CuCdI3 [P-31m]
functional: DD-r2SCANH with spin-orbit coupling
computed band gap: 2.85 eV

Ge2SeS [P21/m]
functional: HSE
computed band gap: 1.49 eV
observed: Ge2SeS (alloy, Pnma): band gap 1.38 eV (polarised absorption and photoreflectance)

CaY2O4 [Fd-3m]
functional: r²SCAN
computed band gap: 4.80 eV

Zr2CoNi [Fm-3m]
functional: r²SCAN
computed band gap: 0.00 eV

Na2DyCl5 [P21/c]
functional: r2SCAN+rVV10
remark: 4f levels left out
computed band gap: 5.53 eV

PbThF6 [P21/m]
functional: HSE
computed band gap: 6.76 eV

La2LuScO6 [C2/m]
functional: HSE
computed band gap: 5.48 eV

NaInSe2 [R-3m]
functional: HSE
computed band gap: 1.84 eV

RbKSnO3 [C2/c]
functional: HSE
computed band gap: 3.84 eV

Sr3Br5Cl [P4/nmm]
functional: HSE
computed band gap: 5.37 eV

Sr2Mn2O5 [Pbam]
functional: r2SCANh
computed band gap: 2.69 eV

ZnBe2O3 [Cmc21]
functional: r²SCAN
computed band gap: 4.52 eV

Cs2Nb2B2O9 [Cm]
functional: HSE
computed band gap: 4.53 eV

BeGaAlTe4 [I-4]
functional: HSE
computed band gap: 1.71 eV

TlGaS2 (thallium gallium disulfide) [I4/mcm]
functional: HSE
computed band gap: 1.24 eV
observed: TlGaS2 (monoclinic layered, C2/c): band gap 2.55 eV (10 K)

BaYI5 [P21/m]
functional: HSE
computed band gap: 3.11 eV

PtIrBrCl7 [C222]
functional: HSE
computed band gap: 2.25 eV

TlTaS3 [Pnma]
functional: r²SCAN
computed band gap: 0.72 eV
observed: band gap 0.78 eV (chain structure of edge-sharing double octahedra, powder, optical measurement)

CuSi2P3 [Imm2]
functional: HSE
computed band gap: 0.26 eV

AgCuO2 [P63/mmc]
functional: r²SCAN
computed band gap: 0.21 eV

AlGe14VO32 [Cmmm]
functional: r2SCAN+rVV10
computed band gap: 1.22 eV

CeNiSn [Pnma]
functional: GGA-PBEsol
computed band gap: 0.00 eV

La2Ga3 [Cmcm]
functional: GGA-PBEsol
computed band gap: 0.00 eV

TlCl (thallium chloride) [Cmcm]
functional: HSE
computed band gap: 3.02 eV
observed: TlCl (Pm-3m): band gap 3.22 eV (indirect)